Task: estimate the DFT-PBEsol result for In3As2Sb (space group I-4m2) (remark: doubtful).
Answer: VRH shear modulus G 22.52 GPa, isotropic Young's modulus in the Voigt–Reuss–Hill (VRH) scheme 58.84 GPa, C11 83.48 GPa, C12 28.83 GPa, C13 39.94 GPa and C33 71.23 GPa

Task: estimate the DFT-PBEsol result for YCd2InO5 (space group P6_3/mmc).
Answer: Debye temperature from elastic constants 316.8 K

Task: estimate the DFT-PBEsol result for Au (gold) (space group Fm-3m) (pressure: 12 GPa).
Answer: DOS near E_F (about ±0.2 eV) 0.274 states/eV per atom, average Fermi velocity 13.63 10⁵ m/s, Drude plasma energy ħω_p averaged over directions 9.193 eV and ⟨ρλ⟩ (orientational average) 8.058 10⁻¹⁶ Ω m²
In the lab, Au (Fm-3m) at ambient pressure shows a plasma energy of 9.03 eV (by Drude fit to optical constants).

Q: What does DFT-HSE06 give for TaNbP2 (space group Imm2) (remark: doubtful: the step to a band edge, which was taken from another method's bands, may not hold here)?
A: The theoretical energy gap is 0.00 eV.

Task: estimate the DFT-PBE result for a two-dimensional (2D) nanosheet of BP (boron phosphide).
Answer: electron affinity 4.40 eV

Q: What does PBEsol+D3 give for In2GaP3 (space group Imm2) (ε_[010] = -0.8%, uniaxial)?
A: The effective mass of electrons is 0.07 mₑ.

Q: What does DFT-PBEsol give for Sn4SSe2Te (space group Pmm2) (under biaxial strain of +2% in the (001) plane, other dimensions fixed)?
A: The energy relative to the unstrained structure is 7.084 meV/atom and the direction-averaged in-plane stress σ_ip (positive for tension) is 2.211 GPa.

Q: What does EAM (force field) give for WMo2 (space group Fmmm) (+1% biaxial strain in the (100) plane)?
A: The energy relative to the unstrained structure is 5.123 meV/atom and the direction-averaged in-plane stress σ_ip (positive for tension) is 5.156 GPa.

Q: What does PBE0 give for Sn3N4 (tin nitride) (space group P31c) (ε_[1-100] = +2.4%, uniaxial)?
A: The theoretical energy gap is 2.10 eV.
Experiment gives unstrained Sn3N4 (Fd-3m) a band gap of 1.6 eV (powder, soft X-ray absorption and emission spectroscopy).

Q: What does vdW-DF-cx give for CdPbSe2 (space group P4mm) (pressure: 2 GPa)?
A: The V/N is 25.5 Å^3/atom.

Q: What does revTPSS give for SnGe4SeTe4 (space group Cm)?
A: The V/N is 26.9 Å^3/atom.

Task: estimate the DFT-r2SCAN result for H2PbFe2As2O10 (space group C2/m) (FM).
Answer: largest atomic spin magnetic moment 3.953 μ_B

Task: estimate the DFT (LDA) result for HfZrN2 (space group P4/mmm) (under biaxial strain of -3% in the (001) plane, other dimensions fixed).
Answer: DOS near E_F (about ±0.2 eV) 0.280 states/eV per atom, average Fermi velocity 10.73 10⁵ m/s, energy relative to the unstrained structure 55.37 meV/atom and direction-averaged in-plane stress σ_ip (positive for tension) -27.73 GPa

Task: estimate the DFT-PBE result for GeHf2O6 (space group C222) (-1% (100) biaxial strain).
Answer: lattice constant a 6.158 Å, unit-cell edge length b 10.09 Å, length of lattice vector c 6.504 Å, D_calc 4.320 g cm⁻³, mean nearest-neighbor separation 1.849 Å and strain perpendicular to the (100) plane 1.377 %

Task: estimate the PBE+D3(BJ) result for Li (lithium) (space group Im-3m) (initial structure: BCC).
Answer: DOS near E_F (about ±0.4 eV) 0.456 states/eV per atom, VRH shear modulus G 5.46 GPa, isotropic Young's modulus in the Voigt–Reuss–Hill (VRH) scheme 14.66 GPa, C11 17.31 GPa, C12 14.73 GPa and C44 12.66 GPa
In experiments on it, the shear modulus is 4.3 GPa (bcc), the Young's modulus is 11.7 GPa (bcc), the C11 is 13.5 GPa (cubic, single crystal, 298 K, adiabatic), the C12 is 11.44 GPa (bcc, single crystal, 298 K) and the C44 is 8.78 GPa (bcc, single crystal, 298 K).

Q: What does DFT-r2SCAN give for NiWO4 (space group P2/c) (-2.4% uniaxial strain along [001])?
A: The largest atomic spin magnetic moment is 1.663 μ_B, the energy relative to the unstrained structure is 5.059 meV/atom and the σ (uniaxial, tension positive) is -6.071 GPa.
Measurements on NiWO4 (P2/c) find an ordered moment of 2.25 μB (for Ni, by neutron diffraction, on a single crystal).

Task: estimate the GFN1-xTB (tight binding) result for GaAl2P3 (space group P3m1).
Answer: VRH shear modulus G 36.89 GPa, isotropic Young's modulus in the Voigt–Reuss–Hill (VRH) scheme 93.45 GPa, C11 123.1 GPa, C12 42.74 GPa, C13 34.79 GPa and C33 129.6 GPa

Q: What does DFT-r2SCAN give for LuScTa2O8 (space group Cm)?
A: The V/N is 14.3 Å^3/atom.

Q: What does RPBE give for Ag3Cu3Sn2 (space group Pm)?
A: The E_form is 0.08 eV atom⁻¹.

Q: What does DFT-PBEsol give for HfWAlC (space group P-6m2) (pressure: 4 GPa)?
A: The ΔV/V is -2.062 %.

Task: estimate the DFT-PBEsol result for TiWC (space group P3m1) (pressure: 10 GPa).
Answer: ΔV/V -3.538 %

Q: What does PET-MAD-S 1.6 (machine-learned potential) give for zinc-blende aluminum phosphide (+2.4% (110) biaxial strain)?
A: The lowest optical phonon frequency at Γ (imaginary shown as negative) is 408.6 cm^-1.

Task: estimate the DFT (LDA) result for LuNbO2Se2 (space group P-4m2).
Answer: E_form -1.53 eV atom⁻¹

Q: What does DFT-HSE06 give for GeBiSb3Te7 (space group P3m1) (remark: doubtful: the step to a band edge, which was taken from another method's bands, may not hold here)?
A: The theoretical direct gap E_g,dir is 0.439 eV.